{"compound": "CeN", "space_group": "Fm-3m", "system": "+1% biaxial strain in the (111) plane", "method": "r²SCAN", "remark": "doubtful", "density of states within about 0.2 eV of the Fermi level [states/eV per atom]": 1.219}
{"compound": "HgPbF6", "space_group": "R-3, #148", "method": "r2SCAN+rVV10", "formation energy [eV per atom]": -1.93}
{"compound": "cubic LaFeO3", "space_group": "Pm-3m", "method": "rev-vdW-DF2", "remark": "doubtful", "volume [Å³ per atom]": 11.3, "observed": "LaFeO3 (Pnma): volume = 12.11 Å³/atom (diffraction)"}
{"compound": "Ca4ZnS5", "space_group": "R-3m, #166", "method": "GGA-PBEsol", "electron effective mass [electron masses]": 0.46}
{"compound": "InGa3PNSb2", "space_group": "Pmm2, #25", "method": "PET-OMAD-S (machine-learned potential)", "formation energy [eV per atom]": 0.02}
{"compound": "LaRuGe", "space_group": "P4/nmm, #129", "method": "PET-MAD-S 1.6 (machine-learned potential)", "formation energy [eV per atom]": -0.74}
{"compound": "wurtzite CdSe", "space_group": "P63mc", "system": "+4.5% shear strain between [0001] and [11-20]", "method": "HSE", "electron effective mass [electron masses]": 0.11, "observed": "unstrained CdSe (P63mc): electron mass = 0.13 m_e (at Γ)"}
{"compound": "CsRbWO4", "space_group": "I-4, #82", "method": "r2SCAN+rVV10", "formation energy [eV per atom]": -2.28}
{"compound": "HgSnAs2", "space_group": "Cm, #8", "method": "MS-B86bl", "density of states within about 0.2 eV of the Fermi level [states/eV per atom]": 0.215, "mean Fermi velocity [10⁵ m/s]": 4.234}
{"compound": "Pb2CGe", "space_group": "R3m, #160", "system": "-1.5% uniaxial strain along [0001]", "method": "GGA-PBEsol", "volume [Å³ per atom]": 24.6}
{"compound": "BaLaNSe", "space_group": "Pca21, #29", "method": "AM05", "remark": "doubtful: it includes the strain energy of another functional's geometry", "formation energy [eV per atom]": -1.72}
{"compound": "titanium disulphide", "space_group": "P42/mnm, #136", "method": "HSE", "remark": "doubtful: it includes the strain energy of another functional's geometry", "formation energy [eV per atom]": -1.31, "observed": "TiS2 (P-3m1): formation enthalpy = -407.1 kJ/mol (298 K)"}
{"compound": "Al3In2As2Sb3", "space_group": "Cm, #8", "method": "PET-OMat-S (machine-learned potential)", "formation energy [eV per atom]": -0.21}
{"compound": "Ta3NbRu4", "space_group": "I4/mmm, #139", "system": "+1.6% uniaxial strain along [110]", "method": "PET-MAD-S 1.6 (machine-learned potential)", "volume [Å³ per atom]": 15.9}
{"compound": "Ga3Al2P4Sb", "space_group": "Imm2, #44", "method": "evGW0@PBEsol", "computed band gap [eV]": 1.49}
{"compound": "YInSTe", "space_group": "R-3m", "method": "r2SCAN+rVV10", "volume [Å³ per atom]": 29.4}